crystal & space group & case & method & remark & result & expt. \\
\hline
scheelite-type scandium vanadate & #88 & - & mBJ & - & calculated direct gap E$_{g}$,dir 3.387 eV & ScVO4 (I41/amd): optical gap = 3.49 eV (77 K, lowest band of the luminescence excitation spectrum) \\
Ru$_{2}$NiAl$_{3}$ & #123 & -1.6% uniaxial deformation along [001] & r2SCAN & - & cell parameter a 2.991 Å; length of lattice vector c 8.542 Å; D$_{calc}$ 7.427 g/cm^3; average distance from each atom to its closest neighbor 2.536 Å; smallest first-neighbour distance of aluminum 2.522 Å; maximum first-shell Al–neighbour separation r$_{max}$ 2.991 Å & - \\
Rh2O3(II)-type iron(III) oxide & #60 & -2.25% equibiaxial strain in (100) & HSE06 & - & calculated bandgap energy 2.12 eV & unstrained Fe2O3 (α): band gap = 2.2 eV (300 K, indirect) \\
H$_{4}$GeNI$_{3}$ & #146 & - & rev-vdW-DF2 & doubtful: it relaxed to a cell whose proportions differ from the given one's by over 8% & atomic volume 23.1 Å3/atom & - \\
Hf$_{2}$Rh$_{4}$NiPd & #65 & - & r2SCAN & - & DOS within ~0.2 eV of E$_{F}$ 0.892 states/eV per atom & - \\
La4Ti3O12 & R-3 & -3% biaxial strain in the (11-20) plane & PBEsol & - & hole conductivity effective mass (directional harmonic mean) 1.065 m₀; elastic strain energy 22.31 meV atom⁻¹; mean in-plane normal stress in the tension-positive convention -10.12 GPa & - \\
YPtAu4 & F-43m & - & PBEsol & - & atomic volume 18.4 Å3/atom & - \\
Ag$_{5}$PO$_{4}$F$_{2}$ & #38 & -3% uniaxial deformation along [100] & SOGGA & - & elastic strain energy 2.773 meV atom⁻¹; uniaxial stress σ (positive in tension) -2.388 GPa & - \\
AgSeO₂F & P2₁/m & - & mBJ & doubtful & average electron effective mass 0.94 m₀ & - \\
TiMnPdCd & #47 & +1.5% equibiaxial strain in (010), other strain components zero & PBEsol & doubtful & DOS within ~0.2 eV of E$_{F}$ 0.861 states/eV per atom; avg. Fermi velocity v$_{F}$ 2.709 10⁵ m/s; spin polarisation near the Fermi level -45.47 %; maximum site-projected spin moment 2.631 Bohr magnetons; elastic strain energy 4.769 meV atom⁻¹; mean in-plane normal stress in the tension-positive convention 3.541 GPa & - \\
HfRe$_{2}$S$_{3}$Se$_{2}$Te & #8 & -2.4% equibiaxial strain in (001) & LAK & - & calculated direct gap E$_{g}$,dir 1.135 eV & - \\
C$_{6}$HBr$_{2}$N$_{3}$O$_{6}$ & #5 & at 4.5 GPa & r2SCAN+rVV10 & - & atomic volume 11.6 Å3/atom & C6HBr2N3O6 (C2) at ambient pressure: volume = 14.61 Å³/atom (296 K, diffraction) \\
HfSiGe$_{2}$O$_{8}$ & #12 & C2/m ordering, 33% unlike pairs & PBEsol & - & formation energy -2.33 eV/atom & - \\
HfZr$_{2}$VN$_{4}$ & #8 & uniaxially strained by +1.5% along [100], zero transverse strain & HSE06 & - & calculated bandgap energy 0.00 eV & - \\
LaCoGa$_{6}$ & #123 & - & PET-OMat-S (machine-learned potential) & - & elastic modulus C$_{44}$ 40.96 GPa; Voigt-Reuss-Hill Poisson ratio ν$_{VRH}$ 0.278; longitudinal wave velocity of the polycrystalline aggregate 4.383 km s⁻¹; v$_{t}$ (polycrystal) 2.429 km s⁻¹; elastic Debye temperature θ$_{D}$ 304.1 K & - \\
C$_{16}$H$_{4}$Cl$_{4}$N$_{4}$ & #2 & +0.5% equibiaxial strain in (010) & r2SCAN+D3(BJ)-ATM & - & atomic volume 12.7 Å3/atom & unstrained C16H4Cl4N4 (P-1): volume = 12.89 Å³/atom (296 K, diffraction) \\
MnPt$_{2}$Al$_{4}$ & #166 & - & SevenNet-0 (machine-learned potential) & - & isotropic shear modulus μ (Hill approximation) 42.96 GPa; E$_{VRH}$ 116.8 GPa; elastic modulus C$_{11}$ 214.0 GPa; elastic modulus C$_{12}$ 110.6 GPa; elastic modulus C$_{13}$ 97.05 GPa; elastic modulus C$_{33}$ 203.7 GPa & - \\
double perovskite Sr$_{2}$CoNbO$_{6}$ & #225 & - & CAM-B3LYP & - & calculated bandgap energy 6.85 eV & - \\
Hf$_{3}$Mn$_{5}$Zn$_{2}$ & #38 & - & PET-OMat-S (machine-learned potential) & - & formation energy -0.05 eV/atom & - \\
CsLaZnF6 & P312 & - & DD-r2SCANH & - & calculated bandgap energy 10.96 eV & - \\
FePd2Ni5 & I4/mmm & at 1.5 GPa & BEEF-vdW & - & optical reflectivity at a wavelength of 589 nm 71.74 %; RI at 589 nm 1.886; k (589 nm) 4.285; RI at 193 nm 0.900; k (193 nm) 1.764 & - \\
BaIn$_{6}$Si$_{2}$ & #123 & - & PBEsol & - & formation energy -0.10 eV/atom & - \\
Cd$_{2}$CrAl$_{3}$O$_{8}$ & #166 & - & r2SCAN & - & average electron effective mass 0.34 m₀ & - \\
CdSe & Fm-3m & +0.75% uniaxial strain along [001] & r2SCAN & - & D$_{calc}$ 6.873 g/cm^3; average distance from each atom to its closest neighbor 2.840 Å; smallest first-neighbour distance of cadmium 2.840 Å; maximum first-shell Cd–neighbour separation r$_{max}$ 2.867 Å; strain averaged over the two transverse directions -0.203 % & unstrained CdSe (cadmoselite, P63mc): density = 5.6738 g/cm³ (X-ray density) \\
Ti$_{2}$TaMoNi$_{2}$ & #99 & - & PBEsol & - & atomic volume 14.2 Å3/atom & - \\
C$_{6}$H$_{6}$GaIO$_{2}$ & #2 & - & r2SCAN & doubtful: it includes the strain energy of another functional's geometry & formation energy -0.34 eV/atom & - \\
ilmenite-type zinc metagermanate & - & -1.5% equibiaxial strain in (11$\bar{2}$0) & HSE06 & - & calculated bandgap energy 4.47 eV & - \\
Na$_{2}$Hg$_{2}$GeSn & #187 & - & LDA & - & atomic volume 21.7 Å3/atom & - \\
Gadox (GOS) & - & - & PBEsol & - & total magnetic moment per atom 2.80 μ_B/atom & - \\
MgCdS$_{2}$ & #156 & - & PET-MAD-S 1.6 (machine-learned potential) & - & lowest q = 0 optical phonon frequency ν$_{opt}$ (minus sign if imaginary) 65.64 1/cm & - \\
Ge$_{5}$Se$_{7}$ & #12 & +3% uniaxial deformation along [100] & r2SCAN+rVV10 & - & calculated bandgap energy 0.00 eV & - \\
BaCu2TiS4 & I222 & - & N12 & - & average electron effective mass 0.93 m₀ & - \\